DFT results

TaCu3Te2Se2 (110) surface (Cmm2, no. 35); r2SCAN meta-GGA (remark: may be polar); surface energy σ: 0.57 J/m²
YSbSe3 (P2_1/m, no. 11); r2SCAN+rVV10; B_0: 32 GPa
AlO(OH) (aluminum oxyhydroxide) (Pmn2_1, no. 31), temperature: 300; Boltzmann equation in the hybrid HSE06; HSE06-BTE ⟨κ_l⟩ at 300 K: 27.50 W/(m·K); lowest directional lattice thermal conductivity at 300 K from the Boltzmann transport equation with HSE06: 21.07 W/(m·K); ratio of κ_L along the most conductive direction to that along the least conductive at 300 K (Boltzmann transport, HSE06): 1.83; phonon ⟨Γ/ω⟩ at 300 K (HSE06, BTE): 0.70 %; off-diagonal share of the lattice thermal conductivity at 300 K in an HSE06 BTE calculation: 1.00 % [measured: thermal conductivity 10.9 W/(m K) (polycrystal, 295 K, time-domain thermoreflectance)]
Ga7AlSb8 (F-43m); r2SCAN+rVV10; atomic volume: 28.5 A^3/atom
Ni3K2F8 (C2/m, no. 12); r2SCAN+U; shear modulus: 18 GPa; elastic modulus (E): 49 GPa
ZnCaO2 (R-3m, no. 166); r2SCAN meta-GGA; κ_lat along the a axis at 300 K from the phonon Boltzmann equation in r2SCAN: 4.45 W/(m·K); b-axis κ_l at T = 300 K obtained by solving the BTE with the r²SCAN functional: 4.45 W/(m·K); c-axis phonon thermal conductivity κ_ph at T = 300 K (Boltzmann transport equation, r²SCAN meta-GGA): 3.26 W/(m·K); Λ_50 at 300 K (phonon BTE, r2SCAN): 2.9 nm; isotopically pure average lattice thermal conductivity at 300 K (r2SCAN, BTE): 4.08 W/(m·K); relative weight of four-phonon processes in the scattering of heat-conducting phonons at 300 K (r2SCAN Boltzmann transport): 22.0 %
La3YO6 (Ia-3); HSE06 hybrid DFT; calculated direct gap E_g^dir: 4.80 eV; volumetric mass density: 5.75 g/cm3; E_hull (compound itself excluded from the hull): 21 meV per atom
Y3Si2 (P4/mbm); r2SCAN meta-GGA (remark: the magnetic order is undecided); magnetic moment per atom: 0.14 μB/atom
Mg4CuIn3 (P4/mmm); r2SCAN meta-GGA; formation energy from the elements: -0.11 eV/atom
A-type yttrium oxide, temperature: 300; HSE06 hybrid DFT; BTE-calculated κ_latt in the direction of easiest heat flow at 300 K (DFT-HSE06): 5.10 W/(m·K); direction-averaged LTC in the isotopically pure limit at 300 K (phonon BTE at the HSE06 level): 5.08 W/(m·K); four-phonon scattering rate normalized to the total rate for heat-carrying phonons at 300 K (BTE at the HSE06 level): 14.9 %; phonon mean free path at 50% cumulative lattice thermal conductivity at 300 K (BTE, HSE06): 8.7 nm; a-axis lattice thermal conductivity at 300 K (BTE, HSE06): 5.10 W/(m·K); phononic thermal conductivity κ_ph parallel to the crystallographic b axis at 300 K from the BTE at the HSE06 level: 5.10 W/(m·K) [measured: Y2O3 (cubic, Ia-3): thermal conductivity 13.5 W/(m K) (single crystal, 300 K)]
Al2MgTe2S2 (R-3m, no. 166); r2SCAN+rVV10, without spin-orbit coupling, over all directions; conduction-band effective mass: 0.37 m_e
Sr3Ga2O6 (Cmc21), (010) surface; r2SCAN meta-GGA; surface energy σ: 0.91 J/m²